Calculated properties

Task: estimate the DFT (LDA) result for BaZrO3 in R-3c.
Answer: atomic volume 14.3 Å3/atom
Measurements on BaZrO3 (Pm-3m) find a volume of 14.73 Å³/atom (diffraction).

Task: estimate the PET-OMat-S (machine-learned potential) result for CaLuRh2 in P4/mmm.
Answer: lowest optical-branch frequency at the BZ center (negative for an imaginary mode) 94.56 1/cm

Task: estimate the r2SCAN+SOC result for Fr2AgScBr2Cl4 in I4/mmm.
Answer: atomic volume 30.9 Å3/atom

Task: estimate the DFT-r2SCAN result for TaVGe in P4/nmm.
Answer: out-of-plane (c-axis) ρλ product 14.10 10⁻¹⁶ Ω m²